Task: estimate the r2SCAN result for Ba$_{12}$MgAu$_{7}$ (4$\bar{1}$$\bar{3}$2) (R$\bar{3}$, No. 148).
Answer: WF 2.4 eV

Q: What does r2SCAN give for CaCo2O4 (Pnma)?
A: The modulus of rigidity is 130 GPa and the Young's modulus E is 326 GPa.

Q: What does r²SCANh give for Pb$_{24}$HfTi$_{7}$O$_{40}$ (P1, No. 1)?
A: The net magnetization is 0.0 Bohr magnetons per atom.

Task: estimate the r²SCAN+U result for Sr7Cu16ZnO24 (Cm).
Answer: ρ$_{calc}$ 5.52 g cm⁻³ and formation energy with respect to competing phases 51 meV per atom

Task: estimate the HSE06, as a correction to r²SCAN+rVV10 result for KNdCdTe$_{3}$ (100) (Cmcm, No. 63) (against: water) (remark: a learned potential puts a cut that couldn't be used 0.06 J/m² lower; 4f levels left out).
Answer: HSE06 ionization potential 4.89 eV and electron affinity (EA) from the HSE06 hybrid functional 3.01 eV

Q: What does r²SCAN, from the Fermi surface give for Ca5Al5Sn (P-6m2)?
A: The average unscreened plasma frequency is 2.59 eV.

Task: estimate the r2SCAN result for Ga$_{2}$SnO$_{4}$ (Ama2, No. 40).
Answer: bulk elastic modulus 61 GPa

Q: What does r2SCAN give for AuSi (Pnma, No. 62)?
A: The atomic volume is 19 Å^3/atom.

Q: What does r2SCAN give for Rb2NaBiSe4 (I-42m)?
A: The r2SCAN-calculated ε$_{inf}$ is 5.71.

Q: What does r2SCAN give for ZnWO4 (P2/c)?
A: The calculated smallest valence-to-conduction band separation at the same k-point is 3.33 eV.

Task: estimate the r2SCAN result for ZnBe$_{3}$Te$_{4}$ (P$\bar{4}$3m, No. 215).
Answer: bulk elastic modulus 57 GPa

Experimentally, LiZnNbO4 (P4322) has a volume of 11.09 Å³/atom (diffraction).
Task: estimate the r²SCAN+rVV10 result for tetragonal spinel LiZnNbO4 (P4322).
Answer: atomic volume 11 Å^3/atom